First-principles data

* β-sodium gallate, (100) facet: HSE06, as a correction to r2SCAN HSE06 electron affinity 2.54 eV, IP (HSE06, most stable facet) 7.20 eV
* Sr$_{2}$PdAl$_{3}$ [#8]: r2SCAN bulk modulus B 47 GPa
* Zn2SnGeN4 [Pmn21]: r2SCAN V/N 12.3 Å^3/atom
* Pb$_{11}$InSn$_{4}$Te$_{16}$ [#8]: HSEsol V/N 32.5 Å^3/atom
* Tb3NS3 [Pnma], (100) surface: r2SCAN+D4 surface energy per unit area 0.62 J m⁻²
* CdZnGe$_{2}$P$_{4}$ [#82]: derived from HSE06, and from the study of doping limits (r2SCAN, against HSE06's band edges) energy difference between the n-type and p-type doping limits 1.47 eV
* Sc$_{2}$BiSe [#187], (10-12) facet: r2SCAN+rVV10 surface energy per unit area 0.99 J m⁻²
* AuLa5Te4 [I4/m, no. 87], (310) slab: r2SCAN+rVV10 surface energy per unit area 0.67 J m⁻²
* Ca$_{7}$Ce$_{8}$Re$_{8}$AgH$_{48}$ [#216]: r2SCAN V/N 10.9 Å^3/atom
* InV$_{3}$O$_{9}$ [#11]: derived from a search for surface states (r2SCAN) (remark: the crystal distorts in a learned potential) bulk bandgap retention at the surface with a semilocal functional 95 %
* Y3NiSi3 [Imm2]: r2SCAN average energy of a set of vacancies 1.60 eV
* TiMnFe$_{4}$ [#216], (311) facet: r2SCAN surface energy per unit area 2.28 J m⁻²
* Ti$_{2}$VO$_{5}$ [#15], (10-1) facet: r2SCAN+U (remark: with the H2O and NH3 split) adsorption energy difference (H$_{2}$O minus NH$_{3}$) at a metal or metalloid cation site -0.22 eV
* EuNiIn5 [P4/mmm], interstitial F: r2SCAN E$_{b}$ of one added F atom 3.07 eV, volume change on inserting one F atom 4.9 Å3, Δμ$_{tot}$ of the cell upon incorporation of a single F atom 0.00 μB
* tetragonal spinel LiZnNbO4 [P4322]: r2SCAN density ρ 4.94 g/cm3, formation energy with respect to competing phases 0 meV atom⁻¹, cohesive energy E$_{c}$ 5.44 eV/atom
* Bi$_{5}$Ga$_{2}$O$_{12}$ [#12], (100) facet: r2SCAN (remark: on (100), nearest to O) r2SCAN CH$_{4}$* dissociation barrier 1.42 eV, r2SCAN CH$_{4}$(g) dissociative chemisorption barrier 1.295 eV, CH$_{4}$ dissociation TS energy (r2SCAN) 1.30 eV
* monoclinic Ga2S3 [Cc]: r2SCAN+rVV10 magnetic moment per atom 0.00 μB/atom
* Ba$_{3}$B$_{2}$N$_{4}$ (barium nitridoborate) [#19], (011) facet: r2SCAN+rVV10 surface energy per unit area 0.74 J m⁻²
* BaZnO2 [Cmcm]: TASK computed TASK lowest direct band gap minus fundamental band gap 0.00 eV
* Ti6PdGe [Pm-3], (211) surface: r2SCAN (remark: on (211)) r2SCAN N$_{2}$(g) dissociative chemisorption barrier 0.00 eV
* MgZn$_{3}$O$_{4}$ [#31], (110) facet: r2SCAN surface energy per unit area 1.18 J m⁻²
* AlGeSe [#166]: r2SCAN+D4 exfoliation energy per unit area 12.6 meV/Å²
* LaTaO$_{4}$ (lanthanum tantalate) [#36], (010) facet: r2SCAN ionization potential (IP) 6.52 eV
* CuGeAsSe [Pca21]: DD-RSH-CAM with spin-orbit coupling computed DD-RSH-CAM E$_{g}$(min. direct) − E$_{g}$(fundamental) 0.12 eV
* C$_{6}$O$_{3}$N$_{6}$ [#176], point defect P$_{\mathrm{C}}$: the study of a defect in HSE06 (with r2SCAN+rVV10's lattice and size correction) HSE06 donor ionization energy 1.25 eV, E$_{A}$ − E$_{VBM}$ of the defect (HSE06) 3.28 eV, HSE06 energy separation between the deepest defect level and the nearest band edge 1.25 eV
* ThZrRe$_{4}$ [#164], no spin: r2SCAN computed E$_{g}$ 0.00 eV
* Mg$_{4}$ZnSe$_{5}$ [#4]: r2SCAN G 19 GPa, tensile modulus 51 GPa
* Ti$_{4}$N$_{3}$ [#65]: r2SCAN density ρ 5.17 g/cm3, formation energy with respect to competing phases 14 meV atom⁻¹, cohesive energy E$_{c}$ 6.48 eV/atom, total density of states (TDOS) at E$_{F}$ 0.52 per eV per atom
* Al (aluminum): r2SCAN+rVV10 density ρ 2.82 g/cm3, cohesive energy E$_{c}$ 3.74 eV/atom, total density of states (TDOS) at E$_{F}$ 0.371 per eV per atom; vs experimental value: density 2.7 g/cm³ (fcc), cohesive energy 3.36 eV per atom (sublimation energy)
* Li$_{2}$TaNbO$_{6}$ [#146], point defect Mo$_{\mathrm{Ta}}$: the study of a defect (r2SCAN, along one configuration coordinate) full width at half height of the defect luminescence band at 300 K 0.70 eV, defect electron-phonon coupling strength (Huang-Rhys S) 12.4
* Nb$_{12}$AlSn$_{3}$ [#47]: r2SCAN magnetic moment per atom 0.00 μB/atom
* CaSi$_{2}$B$_{2}$O$_{8}$ [#62], pH: 7: a Pourbaix diagram (r2SCAN, with tabulated energies of ions and oxides) ΔG$_{pbx}$ (pH 7, 1.23 V) 0.09 eV/atom, proportion of atoms other than O and H forming aqueous or gaseous species at 1.23 V and pH 7 100 %, Pilling–Bedworth ratio for the O-containing solids formed at pH 7 and 1.23 V 0.0